DFT results

HSE run on K6OTe2 (space group Fm-3m) finished: formation energy = -1.08 eV atom⁻¹
r²SCAN run on Cu2Al2SO3 (space group Pm) finished: crystal density = 4.826 g/cc, nearest-neighbor distance averaged over all atoms = 1.946 Å, cell length a = 5.117 Å, b-axis lattice constant = 3.032 Å, c-axis length = 6.154 Å, cell angle beta (conventional cell) = 109.8 deg
r²SCAN run on CdCa2AsSb (space group Cmc21, #36) finished: formation energy = -1.04 eV atom⁻¹
r2SCAN+rVV10 run on SnPbTi2O6 (space group P4mm) finished: hole eff. mass (directional harmonic avg.) = 0.537 mₑ
r²SCAN run on Al5Rh3Ru2 (space group P4/mmm, #123) finished: formation energy = -1.03 eV atom⁻¹
r2SCAN+rVV10 run on BSiAsN4 (space group R3, #146) finished: hole eff. mass (directional harmonic avg.) = 1.301 mₑ
r²SCAN run on ZnTe (space group R3m, #160) finished: atomic volume = 28.6 Å³/atom [measured: ZnTe (F-43m): volume = 28.22 Å³/atom (diffraction)]
Stillinger-Weber (force field) run on ordered ZnS0.75Te0.25 (space group Amm2, #38) finished: lowest optical phonon frequency at Γ (imaginary shown as negative) = 82.36 1/cm
GGA-PBEsol run on Ru2CaGeAs (space group I4mm, #107), with the lattice vectors of SrRu2GeAs finished: basal-plane ρ_e-ph at 300 K = 33.44 μΩ·cm, 300 K lattice-scattering resistivity along c = 23.34 μΩ·cm, electron-phonon coupling constant λ = 0.331, electron MFP at 300 K = 5.868 nm
r2SCAN+D4 run on Cd2Zn3S2Se3 (space group Imm2), +1.5% biaxial strain in the (001) plane finished: E_strain = 2.093 meV per atom, mean biaxial stress (tension positive) = 0.943 GPa
GGA-PBEsol run on HgGeSe (space group P3m1) finished: atomic volume = 23.6 Å³/atom
HISS run on inverse Heusler Mn2RuSn (space group F-43m), -1.5% biaxial strain in the (111) plane finished: DOS within ~0.2 eV of E_F = 0.285 states/eV per atom, spin polarization near the Fermi level = 42.97 %, highest spin moment of any atom = 4.278 μB
HSE run on Co2GaBiO6 (space group R3) (remark: not the ground state) finished: calculated band-gap energy = 0.00 eV
GGA-PBEsol run on Cd2SnGeP4 (space group I-4), +3.6% biaxial strain in the (100) plane (remark: without LO-TO splitting) finished: highest optical phonon frequency at Γ = 342 1/cm
r²SCAN run on Li3PSe3S (space group Cm) finished: formation energy = -0.94 eV atom⁻¹
r2SCAN+D3(BJ) run on stibnite Sb2S3 (space group Pnma) finished: cell length a = 11.46 Å, b-axis lattice constant = 3.837 Å, c-axis length = 11.20 Å, crystal density = 4.584 g/cc, nearest-neighbor distance averaged over all atoms = 2.502 Å [measured: a = 11.314, b = 3.837, c = 11.234 Å (X-ray diffraction, on the paper's own axes), density = 4.61 g/cm³ (orthorhombic, single crystal, 293 K)]
HSE run on CuCdAlS3 (space group Cm), -1% biaxial strain in the (001) plane finished: longest Cd–X distance (X = first-shell neighbor) = 2.582 Å, ε_zz (z normal to the (001) plane) = 1.079 %
rSCAN run on B4PAsSb2 (space group Pmm2) finished: calculated minimum direct band gap = 0.396 eV
r²SCAN run on Ca2Fe4B4ON (space group Cmmm) (remark: without LO-TO splitting) finished: highest optical phonon frequency at Γ = 1253 1/cm
r²SCAN run on CsCl2 (space group I4/mmm, #139), -1.5% [100] uniaxial strain, lateral dimensions fixed finished: E_strain = 0.512 meV per atom, axial stress under uniaxial loading (tensile positive) = -0.273 GPa
HSE run on ScMgGe2 (space group P4/mmm, #123) finished: DOS within ~0.2 eV of E_F = 0.384 states/eV per atom, Voigt–Reuss–Hill shear modulus = 24.21 GPa, polycrystalline Young's modulus (Hill) = 65.58 GPa, elastic stiffness coefficient c11 = 90.90 GPa, elastic stiffness coefficient c12 = 68.77 GPa, elastic stiffness coefficient c13 = 52.23 GPa
r²SCAN run on AlCuNb4 (space group I422, #97) finished: atomic volume = 16.7 Å³/atom
HSE run on ordered Rb0.75K0.25I (space group Cmmm, #65), (001) plane strained biaxially by -3% finished: calculated minimum direct band gap = 4.861 eV
PET-OMat-S (machine-learned potential) run on Ga4AlSb2As3 (space group R3m) finished: Voigt–Reuss–Hill shear modulus = 31.73 GPa, polycrystalline Young's modulus (Hill) = 79.21 GPa, elastic stiffness coefficient c11 = 97.47 GPa, elastic stiffness coefficient c12 = 30.88 GPa, elastic stiffness coefficient c13 = 26.68 GPa, elastic stiffness coefficient c33 = 108.5 GPa
r²SCAN run on Sr6Te3S2Se (space group C2, #5) finished: atomic volume = 33.1 Å³/atom
r²SCAN run on BaFe2C2 (space group I4/mmm) finished: cell length a = 3.503 Å, c-axis length = 11.24 Å, crystal density = 6.575 g/cc, nearest-neighbor distance averaged over all atoms = 2.167 Å, minimum first-shell coordination distance d_min of Fe = 1.902 Å, longest Fe–X distance (X = first-shell neighbor) = 1.902 Å
RS-DDH run on HfMg2O4 (space group C2/m, #12) finished: calculated band-gap energy = 6.65 eV
HSE run on PbZnTe2 (space group P-4m2) finished: lowest optical phonon frequency at Γ (imaginary shown as negative) = -26.25 1/cm
HSE run on W3TaHf4Si4 (space group I-42m, #121) finished: calculated band-gap energy = 0.00 eV
r²SCAN run on LaAg5Ba2Se5S (space group Cm, #8) finished: static k value = 14.5
GGA-PBEsol run on ordered Sr0.5Ba0.5O2 (space group C2/m, #12) finished: lowest optical phonon frequency at Γ (imaginary shown as negative) = 51.98 1/cm, orientationally averaged electronic relative permittivity ε_r,∞ = 3.548, n_∞ (orientational average) = 1.883
HSE run on Mo2WNbTa2 (space group Cmmm, #65) finished: DOS within ~0.2 eV of E_F = 0.601 states/eV per atom